DFT results

Calculations on Ti2Co3NiAl6 in I4mm (pressure: 3 GPa) with HSE06 hybrid DFT yield a volume of 12.6 Å³/atom.
Calculations on CdZn2STe2 in I-4m2 with MACE-MPA-0 (machine-learned potential) yield a volume of 28.6 Å³/atom.
With AM05, we obtain for TiV2SiC4 in Pmm2 a volume of 11.4 Å³/atom.
Calculations on MgAl2TiO6 in R3 (-2.4% uniaxial strain along [0001]) with MACE-MPA-0 (machine-learned potential) yield a volume of 9.4 Å³/atom.
With r2SCAN meta-GGA, we obtain for YTi2 in R-3m a volume of 21.6 Å³/atom.
With GFN1-xTB (tight binding), we obtain for GaAl2P3 in C2221 a volume of 21.8 Å³/atom.
Calculations on CoNiPd in Imm2 with r2SCAN meta-GGA yield a volume of 12.2 Å³/atom.
With DFT (PBEsol), we obtain for chalcopyrite copper thiogallate a volume of 18.3 Å³/atom. Experimentally, it has a volume of 18.75 Å³/atom (diffraction).
Calculations on V2Co3Ni in Cmmm (pressure: 5 GPa) with HSE06 hybrid DFT yield a volume of 10.6 Å³/atom.
Calculations on LaLuS2 in R3m with r2SCAN meta-GGA yield a volume of 22.7 Å³/atom.
With DFT (PBEsol), we obtain for GeSiN2O in Cm (+1% biaxial strain in the (001) plane) a volume of 13.1 Å³/atom.
Calculations on Pb2Zn2S3Te in Pm with MACE-MPA-0 (machine-learned potential) yield a volume of 27.3 Å³/atom.
Calculations on BaIn4Ge2Si in P4/mmm with SevenNet-l3i5 (machine-learned potential) yield a volume of 27.1 Å³/atom.
Calculations on HfSnO4 in Cmmm (pressure: 5 GPa) with TM yield a volume of 12.1 Å³/atom.
With rSCAN, we obtain for Ir6SiGe in I-42m a volume of 14.1 Å³/atom.
Calculations on PtAgCu in P3m1 with r2SCAN meta-GGA yield a volume of 14.7 Å³/atom.
With SevenNet-0 (machine-learned potential), we obtain for CdZn3TeSSe2 in Amm2 a volume of 25.6 Å³/atom.
With AM05, we obtain for WPt2 in Immm (at 4 GPa) a volume of 14.7 Å³/atom.
Calculations on Ge2SiC in Pmm2 with DFT (PBEsol) (remark: doubtful: the k-mesh, or the interpolation on it, may be too coarse) yield a volume of 15.8 Å³/atom.
Calculations on RbNaMg2P2 in P4mm with r2SCAN meta-GGA yield a volume of 25.2 Å³/atom.
With HSE06 hybrid DFT, we obtain for TlLaHgBr6 in P312 (pressure: 1 GPa) a volume of 36.7 Å³/atom.
Calculations on Mg2ZnCdTe4 in I-4 with r2SCAN meta-GGA yield a volume of 32.8 Å³/atom.
Calculations on MnCu5 in Cmmm with MACE-MPA-0 (machine-learned potential) yield a volume of 12.5 Å³/atom.
With DFT (PBEsol), we obtain for Ru2CuPtO8 in Immm a volume of 10.3 Å³/atom.